Computed values

At the GFN1-xTB (tight binding) level, rock-salt PbTe shows a volume of 30.2 Å³/atom. In experiments on it, the volume is 29.18 Å³/atom (diffraction).
According to MACE-MPA-0 (machine-learned potential), YAu (space group P63/mmc) has a volume of 26.5 Å³/atom. Experimentally, YAu (Pm-3m) has a volume of 22.54 Å³/atom (diffraction).
According to DFT (r2SCAN), Zn3Cd2S2Se3 (space group R3m, no. 160) ((11-20)-plane biaxial strain: +2%) has a volume of 24.3 Å³/atom.
At the PET-OMat-S (machine-learned potential) level, Mg4Sr2Ba2SiGe3 (space group I4mm, no. 107) shows a volume of 28.0 Å³/atom.
At the MACE-MPA-0+D3(BJ) (machine-learned potential) level, NbOI3 (space group C2/m, no. 12) shows a volume of 30.8 Å³/atom.
At the DFT-LDA level, wurtsalt ZnZrN2 (space group P3m1) (+3% biaxial strain in the (0001) plane) shows a volume of 12.3 Å³/atom.
At the MACE-MPA-0 (machine-learned potential) level, Hf3CP2 (space group Immm) shows a volume of 15.9 Å³/atom.
At the DFT (PBEsol) level, CuZr3Hf2 (space group P4/mmm, no. 123) shows a volume of 20.2 Å³/atom.